Computed values

formula	symmetry	case	functional	theoretical Eg^dir [eV]	lab value
SnTiSi2O7	#5	-	LC-ωPBE	7.781	-
rhombohedral ZnIn2S4	R3m	+1.5% biaxial strain in the (0001) plane, other dimensions held	HSE06+D3	1.178	unstrained ZnIn2S4 (R3m): band gap = 2.86 eV (300 K, direct, allowed, optical)
LiNbO3-type LiTaO3	-	under biaxial strain of +1.6% in the (10-10) plane, other dimensions fixed	r2SCAN+D3(BJ)	4.250	unstrained LiTaO3 (R3c): smallest direct gap = 4.9 eV (298 K)
Ga3B2P5	Imm2	on the lattice of Ga3B2As5	revPBE0	2.565	-
Ruddlesden-Popper Ba2SnO4	#139	-	hybrid DFT (HSE06)	4.793	-
Cu2InGaSe2S2	Fmm2	-2.25% uniaxial strain along [010], other dimensions held	DFT (r2SCAN)	0.442	Cu2InGaSe2S2 (alloy, I-42d): band gap = 1.56 eV (nanostructure, 295 K, optical absorption)
AuAlS2	#194	-	WC	1.709	-
Hf2CN4	#164	-	DFT-LDA	2.666	-